PBEsol gives a nitrogen substitutional on oxygen (N(O)) (site 4 of 4) in ordered YTa₀.₅Nb₀.₅O₄ in C2, monoclinic (1-in-16 replacement) a total magnetic moment per cell of 1 μ_B and a max. atomic spin moment ms of 0.514 μ_B.

PBEsol gives a scandium substitutional on indium (Sc(In)) in ordered In₀.₅Ga₁.₅O₃ in R3, rhombohedral (1-in-4 replacement) a lattice constant a of 5.123 Å, a cell length c of 13.69 Å, an average bond length at the dopant site (6 nearest neighbors) of 2.121 Å and a ΔV/V (per-atom volumes) of -0.542 %.

PBE gives neutral antisite chromium on the silicon sublattice (Cr(Si)) in CrSi₂ in I4/mmm, tetragonal (27-atom simulation cell) an electronic density of states near the Fermi level (within about 0.4 eV) of 0.324 states/eV per atom, a spin polarization near EF of 43.24 %, a total magnetic moment per cell of 2.087 μ_B and a max. atomic spin moment ms of 2.058 μ_B.

PET-OMat-S (machine-learned potential) gives a (010)-oriented surface of AuAlAsBr in Cc, monoclinic (9.1 Å thick film) an E_surf of 0.22 J/m2.

LDA gives HfZrBr2Cl6 in P1 (remark: doubtful: it includes the strain energy of another functional's geometry) an excess enthalpy over a mechanical mixture of P2 HfZrCl₈ and P2 HfZrBr₈ of 1.481 meV/atom.

LDA predicts that a nanosheet of InS in P6₃/mmc, hexagonal (3 layers thick) has an electron effective mass of 0.20 m_0.

rev-vdW-DF2 gives a sheet of 2H-WS2 in P63/mmc (4 layers) an ionisation energy of 5.38 eV. When WS2 (R3m) is measured, the ionisation energy is 5.74 eV (film, 1 layer).

LDA gives a (11-20)-oriented surface of ordered Cd₀.₅Zn₀.₅Se in R3m, rhombohedral (8.4 Å thick film) an ionisation energy of 5.84 eV.

r2SCAN predicts that calcite-type GaBO₃ has a lattice constant a of 4.572 Å and a cell length c of 14.20 Å. In the lab, it shows a = 4.571, c = 14.192 Å (single crystal, 293 K, single-crystal X-ray diffraction).

r2SCAN predicts that a (10-10)-oriented surface of C14 ZrAl₂ (9.1 Å thick film) has an electronic density of states near the Fermi level (within about 0.2 eV) of 0.534 states/eV per atom.

MACE-MPA-0 (machine-learned potential) gives FeW₃ in Fm-3m, cubic an aggregate compressional wave velocity VP of 4.925 km/s, a transverse wave speed cT in a polycrystalline solid of 2.431 km/s and a Debye characteristic temperature from elastic data of 329.4 K.

rev-vdW-DF2 gives a slab model of the (001) surface of ThSb (t ≈ 13 Å, outermost Sb atoms replaced with As) an electronic density of states near the Fermi level (within about 0.2 eV) of 0.821 states/eV per atom.

r2SCAN predicts that Si₅C in I-4m2, tetragonal has an electronic density of states near the Fermi level (within about 0.4 eV) of 0.055 states/eV per atom.

PBEsol predicts that a phosphorus substitutional on germanium (P(Ge)) (site 2 of 5) in ordered Sn₀.₂Si₀.₃Ge₀.₅ in Cm, monoclinic (1-in-15 replacement) (remark: doubtful) has a substitution energy E_sub of 0.48 eV.

PBEsol predicts that a cobalt substitutional on nickel (Co(Ni)) in NiSi₂ in Fm-3m, cubic (1-in-8 replacement) has an electronic density of states near the Fermi level (within about 0.4 eV) of 0.243 states/eV per atom.

GLLB-SC predicts that a (0001)-oriented surface of alpha-quartz GeO₂ (7.6 Å thick film) has a computed Eg of 5.39 eV. When bulk GeO2 (hexagonal, quartz type, P3121) is measured, the band gap is 6.6 eV.